Q: What does vdW-DF2 give for FeLiBr2I2 (C2, monoclinic) (+1.5% biaxial strain in the (001) plane)?
A: The net moment is 0.00 μB/atom.

Task: estimate the DFT-r2SCAN result for SnZn2Ni4Fe (P4/mmm, tetragonal) (on the lattice of FeIr4Zn2Sn).
Answer: net moment 0.60 μB/atom

Q: What does AM05 give for ordered PuAs0.75P0.25 (Pm-3m, cubic) (+1.5% biaxial strain in the (001) plane, other dimensions held)?
A: The net moment is 2.49 μB/atom.

Task: estimate the DFT-r2SCAN result for UYO4 (P4/mmm, tetragonal) (+2.4% biaxial strain in the (001) plane).
Answer: net moment 0.17 μB/atom

Q: What does DFT-PBEsol give for FeNaO2 (R-3m, rhombohedral) (on the lattice of NaCoO2)?
A: The net moment is 0.25 μB/atom.
In the lab, unstrained FeNaO2 (R-3m) shows a saturation moment per atom of 1.25 μB (in a saturating field, pulsed-field magnetization to 25 T).

Task: estimate the DFT-PBEsol result for ZnFe3 (R-3m, rhombohedral) (spins ferromagnetic).
Answer: net moment 0.89 μB/atom

Task: estimate the PBEsol+SOC result for CuNi6Mn (P4/mmm, tetragonal).
Answer: net moment 0.78 μB/atom

Q: What does DFT-r2SCAN give for ZnPt3Mn2 (P-3m1, trigonal) (remark: not the ground state)?
A: The net moment is 1.54 μB/atom.

Q: What does PBEsol+SOC give for RuCuCe2Si2 (P-4m2, tetragonal) (remark: doubtful: the run may have ended in a false, metastable or unconverged electronic or spin state)?
A: The net moment is 0.22 μB/atom.

Q: What does PBEsol+SOC give for ErOF (Cmme, orthorhombic)?
A: The net moment is 0.00 μB/atom.

Q: What does DFT-HSE06 give for Ni6Pt4Co3Fe (Pm, monoclinic) (remark: doubtful: the cell isn't fully relaxed)?
A: The net moment is 1.17 μB/atom.

Q: What does PBEsol+SOC give for TiScBr6 (R-3)?
A: The net moment is 0.13 μB/atom.

Q: What does DFT-HSE06 give for GaCo5C2 (Immm, orthorhombic)?
A: The net moment is 0.23 μB/atom.

Task: estimate the rVV10 result for VHf2S5Te (P3m1, trigonal) (on the lattice of Hf2TaS5Te).
Answer: net moment 0.13 μB/atom

Q: What does DFT-PBEsol give for NiMn (P4/mmm)?
A: The net moment is 0.00 μB/atom.

Task: estimate the DFT-PBEsol result for RuK4O4 (C2/m, monoclinic).
Answer: net moment 0.22 μB/atom